Calculated properties

Compound; Space group; System; Functional; Remark; Calculated energy gap [eV]; observed
rock-salt CaO; Fm-3m; -2% biaxial strain in the (110) plane; PBEsol0; -; 5.9; unstrained CaO (NaCl type, Fm-3m): band gap 7.0 eV (approximate value)
cubic double perovskite Ba2ScTaO6; -; -; GW (G0W0@HSE06); -; 5.3; band gap 4.66 eV (powder, diffuse reflectance)
IrRh; No. 141; -; HSE03; -; 0.0; -
LaGeN2F; Cmcm; -1.6% uniaxial strain along [100]; DD-RSH-CAM; -; 3.4; -
HfRh2Cu; No. 123; -; TASK; -; 0.0; -
AgCuIn2Te4; No. 82; -; DFT-LDA; -; 0.0; -
TaVMoRu; No. 99; (100) plane strained biaxially by +1%; HSE06 hybrid DFT; -; 0.0; -
Ca2Zn2Sb2O; No. 194; -; HSE12s; -; 1.0; -
HfZr3N; No. 221; -; r2SCAN meta-GGA; -; 0.0; -
sodium hydrogen selenide (NaHSe); No. 160; -; HSE06 hybrid DFT; -; 3.6; -
Na3TaSSe3; No. 160; -; DD-r2SCANH; -; 5.7; -
Pb4ZnS3Se2; No. 160; -; MS-B86bl; -; 0.7; -
SnW2Se6; C2/m; -; HISS+SOC; doubtful: so small a gap may close between the k-points; 0.1; -
Cs2KCo3Se6; No. 12; (100) plane strained biaxially by -1.2%; B1WC; -; 1.5; -
PtZr2S3Te3; No. 8; -; rVV10; doubtful: the gap is so narrow that the bands may be crossed or inverted; 0.1; -
Sc4AsSbBi2; P2/m; -; DFT (PBEsol); -; 0.0; -